Simulation summary

Crystal; Symmetry; System; Method; Remark; Result; experiment
NH4At; #44; -; GGA-PBEsol; without LO-TO splitting; highest zone-center phonon frequency 3260 cm-1; -
NbTiGe; #189; -; r²SCAN; doubtful; phonon-limited resistivity at 300 K 125 μΩ cm; -
In4NSbPAs; Cm; +0.75% uniaxial strain along [010]; GGA-PBEsol; -; volume 25 Å³/atom; -
PbSnTl2S3; #8; -; PET-MAD-S 1.6 (machine-learned potential); -; "highest zone-centre vibration of the computed cell 254.0 cm⁻¹; energy of mixing from Tl2Pb2S3 and Tl2Sn2S3 in the C2/m structure 3.526 meV/atom"; -
AlHg2KS4; #23; -; SevenNet-l3i5 (machine-learned potential); -; volume 28 Å³/atom; -
OsBa2O6; #164; -; sX-LDA; -; theoretical band gap 1.5 eV; -
MgSO4; #141; -; r²SCAN; without LO-TO splitting; highest zone-center phonon frequency 1147 cm-1; MgSO4 (Pnma): highest zone-centre phonon 1256 cm⁻¹ (powder, Raman spectroscopy)
ScCoZn; Imma; -; GGA-PBEsol; -; bulk modulus 132 GPa; -
Sc2AsTe; #166; -; r²SCAN; -; "resistivity times mean free path, ρλ (in the basal plane) 14.49 10⁻¹⁶ Ω m²; resistivity times mean free path, ρλ (along c) 37.25 10⁻¹⁶ Ω m²"; -
Pd5AgV2; #139; on the lattice of V2NiPd5; r²SCAN; without LO-TO splitting; highest zone-center phonon frequency 273 cm-1; -
orthorhombic CuTe; -; +4.5% biaxial strain in the (001) plane; optPBE-vdW; doubtful; energy relative to the unstrained cell 18.54 meV/atom; -
PdSb2; #58; -; r2SCAN+rVV10; -; theoretical band gap 0.0 eV; PdSb2 (Pa-3): band gap 0 eV (a metal, no gap)